DFT results

crystal	symmetry	system	method	result	lab value
AgGaTe2	I-42d	-	GGA-PBEsol	c44 24.34 GPa; highest zone-center phonon frequency of the computed cell 200.6 cm^-1; ν (Hill average) 0.336; speed of sound (longitudinal, polycrystalline) 3.490 km s⁻¹; S-wave velocity of the polycrystalline material 1.736 km s⁻¹; Debye temperature derived from elastic moduli 187.0 K	longitudinal speed of sound 2.99 km/s, Debye temperature 212 K (chalcopyrite)
Mg2CdSc6Hg3	Cmmm, No. 65	on the lattice of Mg2CdSc6Zn3	GGA-PBEsol	electronic DOS in a window of about ±0.4 eV centered on the Fermi energy 0.988 states/eV per atom	-